{"formula": "α-rhombohedral boron", "case": "ε_biax = -2.4% in the (0001) plane", "xc": "r2SCAN+D4", "remark": "without LO-TO splitting", "highest Γ-point phonon frequency [cm^-1]": 1233}
{"formula": "MgHg3ZnTe5", "sg": "R3m", "case": "under 3 GPa pressure", "xc": "DFT-r2SCAN", "remark": "without LO-TO splitting", "highest Γ-point phonon frequency [cm^-1]": 290}
{"formula": "Ba2CdO3", "sg": "Immm", "xc": "MACE-MPA-0 (machine-learned potential)", "remark": "without LO-TO splitting", "highest Γ-point phonon frequency [cm^-1]": 352}
{"formula": "Hg3S2Se", "sg": "Cmc21", "xc": "DFT-PBEsol", "remark": "without LO-TO splitting", "highest Γ-point phonon frequency [cm^-1]": 275}
{"formula": "CdI2-type hafnium diselenide", "xc": "rev-vdW-DF2", "remark": "without LO-TO splitting", "highest Γ-point phonon frequency [cm^-1]": 215}
{"formula": "Ga2Se2S", "sg": "Cm", "xc": "rVV10", "remark": "without LO-TO splitting", "highest Γ-point phonon frequency [cm^-1]": 325}
{"formula": "α-cristobalite GeO2", "sg": "P41212", "xc": "DFT-r2SCAN", "remark": "without LO-TO splitting", "highest Γ-point phonon frequency [cm^-1]": 948, "experimental value": "GeO2 (rutile, P42/mnm): highest zone-centre phonon 870 cm⁻¹ (single crystal, B2g, Raman)"}
{"formula": "NbMo2Pt", "sg": "P4_2/mmc", "xc": "DFT-PBEsol", "remark": "without LO-TO splitting", "highest Γ-point phonon frequency [cm^-1]": 323}
{"formula": "Hf4ZrS9Te", "sg": "P3m1", "case": "+3% axial strain in the [11-20] direction", "xc": "r2SCAN+D3(BJ)", "remark": "without LO-TO splitting", "highest Γ-point phonon frequency [cm^-1]": 342}
{"formula": "Ga3AlN3P", "sg": "P3m1", "xc": "DFT-HSE06", "remark": "without LO-TO splitting", "highest Γ-point phonon frequency [cm^-1]": 737}
{"formula": "CsCaCO3F", "sg": "P-6m2", "xc": "r2SCAN+D4", "remark": "without LO-TO splitting", "highest Γ-point phonon frequency [cm^-1]": 1476}
{"formula": "In2S3 (indium sulphide)", "sg": "Imm2", "case": "-1% axial strain in the [100] direction", "xc": "DFT-PBEsol", "remark": "without LO-TO splitting", "highest Γ-point phonon frequency [cm^-1]": 347, "experimental value": "unstrained In2S3 (beta, I41/amd): highest zone-centre phonon 368 cm⁻¹ (300 K, Raman)"}
{"formula": "FeCuN", "sg": "P4/nmm", "case": "under 12 GPa pressure", "xc": "SevenNet-l3i5 (machine-learned potential)", "remark": "without LO-TO splitting", "highest Γ-point phonon frequency [cm^-1]": 677}
{"formula": "MgTiRhAl", "sg": "F-43m", "xc": "PET-OMAD-S+D3(BJ) (machine-learned potential)", "remark": "without LO-TO splitting", "highest Γ-point phonon frequency [cm^-1]": 376}
{"formula": "Na2HfTeO6", "sg": "R-3", "xc": "DFT-r2SCAN", "remark": "without LO-TO splitting", "highest Γ-point phonon frequency [cm^-1]": 866}
{"formula": "Tl2Au2Se3S", "sg": "Amm2", "case": "+1.2% uniaxial strain along [010]", "xc": "MACE-MPA-0 (machine-learned potential)", "remark": "without LO-TO splitting", "highest Γ-point phonon frequency [cm^-1]": 291}
{"formula": "Mg2HgGe", "sg": "Fm-3m", "xc": "BLYP", "remark": "without LO-TO splitting", "highest Γ-point phonon frequency [cm^-1]": 172}
{"formula": "La2Hf2O7", "sg": "C2/m", "xc": "DFT-HSE06", "remark": "without LO-TO splitting", "highest Γ-point phonon frequency [cm^-1]": 802, "experimental value": "La2Hf2O7 (pyrochlore, Fd-3m): highest zone-centre phonon 755 cm⁻¹ (powder, highest Raman-active mode, F2g, Raman spectroscopy)"}
{"formula": "Sr2HgGe", "sg": "Fm-3m", "xc": "DFT-PBEsol", "remark": "without LO-TO splitting", "highest Γ-point phonon frequency [cm^-1]": 122}
{"formula": "SrGaH5", "sg": "F-43m", "case": "on the lattice of BaGaH5", "xc": "DFT-PBEsol", "remark": "without LO-TO splitting", "highest Γ-point phonon frequency [cm^-1]": 1748}
{"formula": "TiNbNi2Zn2", "sg": "P-3m1", "xc": "PET-OMat-S (machine-learned potential)", "remark": "without LO-TO splitting", "highest Γ-point phonon frequency [cm^-1]": 314}
{"formula": "Y3InN", "sg": "Pm-3m", "case": "ε_biax = +1.5% in the (001) plane", "xc": "DFT-HSE06", "remark": "without LO-TO splitting", "highest Γ-point phonon frequency [cm^-1]": 419}
{"formula": "ScGa2AlN4", "sg": "P-4m2", "xc": "DFT-PBEsol", "remark": "without LO-TO splitting", "highest Γ-point phonon frequency [cm^-1]": 745}
{"formula": "InB4P5", "sg": "R3m", "xc": "PET-OMat-S (machine-learned potential)", "remark": "without LO-TO splitting", "highest Γ-point phonon frequency [cm^-1]": 781}
{"formula": "NbPt4", "sg": "I4/m", "xc": "DFT-r2SCAN", "remark": "without LO-TO splitting", "highest Γ-point phonon frequency [cm^-1]": 171}
{"formula": "BaRhIrGa2", "sg": "I-4m2", "xc": "SG4", "remark": "without LO-TO splitting", "highest Γ-point phonon frequency [cm^-1]": 246}
{"formula": "CaIrSn", "sg": "P4/nmm", "case": "+3% biaxial strain in the (001) plane, other dimensions held", "xc": "DFT-r2SCAN", "remark": "without LO-TO splitting", "highest Γ-point phonon frequency [cm^-1]": 196}
{"formula": "BaZnTe2O7", "sg": "Ama2", "case": "under 5 GPa pressure", "xc": "DFT-r2SCAN", "remark": "without LO-TO splitting", "highest Γ-point phonon frequency [cm^-1]": 810}
{"formula": "KCu3O2", "sg": "P-3m1", "xc": "DFT-PBEsol", "remark": "without LO-TO splitting", "highest Γ-point phonon frequency [cm^-1]": 632}
{"formula": "1T-SnSe2", "sg": "P-3m1", "case": "+4.5% uniaxial strain along [11-20], other dimensions held", "xc": "DFT (LDA)", "remark": "without LO-TO splitting", "highest Γ-point phonon frequency [cm^-1]": 235}
{"formula": "CsLiH2", "sg": "R3m", "xc": "DFT-PBEsol", "remark": "without LO-TO splitting", "highest Γ-point phonon frequency [cm^-1]": 833}
{"formula": "Al4PAs2Sb", "sg": "Pmm2", "xc": "DFT-PBEsol", "remark": "without LO-TO splitting", "highest Γ-point phonon frequency [cm^-1]": 413}